KRu2S6 (Fd-3m) (under 8 GPa pressure) was studied in GGA-PBE, where its density of states within about 0.4 eV of the Fermi level equals 0.810 states/eV per atom. Within optB88-vdW, Hf2Nb3CN4 (Cm) (+4.5% shear deformation between [001] and [010]) is found to have a density of states within about 0.2 eV of the Fermi level of 0.357 states/eV per atom. Within GGA-PBEsol, 4H-ZnS (initially P63mc) is found to have a static dielectric constant of 9. Experiment gives ZnS (F-43m) a static permittivity of 8.9 (300 K, oscillator fit to infrared reflectivity). A two-dimensional (2D) nanosheet of WSSe (both in-plane lattice constants changed by -2%) was studied in Stillinger-Weber (force field) (remark: without LO-TO splitting), where its highest zone-center phonon frequency equals 482 cm-1.